Simulation summary

FeCrO(PO4) in C2/c by r2SCAN+U → OH* binding free energy ΔG_OH -0.21 eV, O₂ evolution overvoltage 0.91 V, free energy change from *OH to *O 0.88 eV, absolute deviation of ΔG_O − ΔG_OH from 1.6 eV 0.72 eV
breithauptite (NiSb) in P63/mmc, no. 194, (21-30) facet, non-spin-polarized by DFT-PBEsol → surface energy per unit area 1.06 J m-2
Tl3PO4 in P63, no. 173, H_{i} defect by the study of a defect in DD-RSH-CAM (with r2SCAN+rVV10's lattice and size correction) → EC − ED of interstitial hydrogen (DD-RSH-CAM) 0.64 eV, defect acceptor level above the VBM (DD-RSH-CAM) 3.21 eV, depth of the deepest CTL from the closest band edge (DD-RSH-CAM functional) 0.64 eV, ΔE_form(H_i, q = +1, EF = E_VBM) from DD-RSH-CAM with a H2(g) reservoir -1.44 eV
Mn3PtB4 in Pmmm by DFT (r2SCAN) → G-modulus 132 GPa, Young modulus 322 GPa
Ba10CuB5N12 in I-42m, no. 121 by DFT (r2SCAN) → formation energy from the elements -1.07 eV per atom
Zr36Ni11PbN12 in Pmm2, no. 25 by DFT (r2SCAN) → incompressibility 162 GPa
YThC2As in Cmcm, no. 63 by DFT (r2SCAN) → computed Eg 0.00 eV
RuW17S36 in Amm2, no. 38 by r2SCAN+rVV10 → G-modulus 41 GPa, Young modulus 99 GPa
MgZn4O5 in P21, no. 4 by hybrid DFT (HSE06) → computed minimum direct band gap 3.09 eV; vs experiment: Zn0.8Mg0.2O (alloy, Fm-3m): smallest direct gap = 4.73 eV (film, abstract says band gap)
LiScS2 in R-3m by r2SCAN+rVV10 → atomic volume 17.7 Å3/atom
Ge3SiO8 in P3221, no. 154 by hybrid DFT (HSE06) → magnetic moment 0.00 μB per atom
Cd2ZnBeTe4 in Pc, no. 7, (2 3 0) facet by DFT-PBEsol → surface energy per unit area 0.29 J m-2
Ce3N4 in I-43d, no. 220 by DFT (r2SCAN) → atomic volume 14.6 Å3/atom
La12Ru36Si23N in P-6m2, no. 187 by DFT (r2SCAN) → magnetic moment 0.00 μB per atom
BeSi4Te in P3m1, no. 156 by r2SCAN+rVV10 → formation energy from the elements -0.03 eV per atom
RbSiTe2 in Fmm2, no. 42 by DFT (r2SCAN) → D_calc 3.71 g/cc, E_compound − E_competing phases 40 meV/atom, E_coh per atom 3.10 eV per atom
RbPb2I4Br in C2/m by hybrid DFT (HSE06) → computed minimum direct band gap 2.75 eV, computed band-gap energy (incl. SOC) 2.17 eV
Ni25Si9 in P-3, no. 147, (01-11) facet, non-spin-polarized by DFT (r2SCAN) → surface energy per unit area 2.32 J m-2
K2BiNbO6 in R-3, no. 148 by DFT (r2SCAN) → D_calc 4.90 g/cc, E_compound − E_competing phases 27 meV/atom, E_coh per atom 4.75 eV per atom
Lu3Hf2N5 in I4/mmm, no. 139 by DFT (r2SCAN) → G-modulus 174 GPa, Young modulus 415 GPa
NaCuZnTe2 in P3m1, no. 156 by DFT (r2SCAN) → computed Eg 0.60 eV
Tl2Sc6N3S2 in P-3m1, no. 164 by DFT (r2SCAN) → average surface energy γ_avg of the Wulff particle 0.98 J m-2, relative area of the most exposed facet family in the Wulff construction 39 %, equilibrium crystal shape (ECS) flatness 1.47, crystal elongation from the Wulff construction 1, particle sphericity from the Wulff construction 0.87, 5 nm particle formation energy -1.527 eV per atom
Sr2ScGaSe5 in Cmc21 by DFT (r2SCAN) → G-modulus 25 GPa, Young modulus 63 GPa
Mg4SnGe11Se24 in P2, no. 3 by r2SCAN+rVV10 → magnetic moment 0.00 μB per atom
W3B2 in P4/mbm by DFT (r2SCAN) → computed Eg 0.00 eV
La2BC in C2/m, no. 12, (4 0 -1) facet by DFT (r2SCAN) → WF 2.69 eV
RuOF2 in C2/c, no. 15 by DFT (r2SCAN) (remark: with most of the surface rearranged) → average surface energy γ_avg of the Wulff particle 0.99 J m-2, relative area of the most exposed facet family in the Wulff construction 34 %, equilibrium crystal shape (ECS) flatness 1.01
Zr3N4 in Fd-3m by DFT (r2SCAN) → low-frequency dielectric constant 88.4; vs experiment: Zr3N4 (amorphous): static permittivity = 36 (film, grown by atomic layer deposition)
Fe3Ir2 in C2/m, no. 12 by DFT (r2SCAN) → incompressibility 223 GPa
Pd6Ge5Sb in P21/m, no. 11 by DFT (r2SCAN) → computed Eg 0.00 eV
NaBaHO in F-43m by r2SCAN+rVV10 → D_calc 4.01 g/cc, E_compound − E_competing phases 133 meV/atom, E_coh per atom 3.57 eV per atom
CsCdGa3Sn4Te4 in P-3m1, no. 164 by hybrid DFT (HSE06) → computed minimum direct band gap 0.09 eV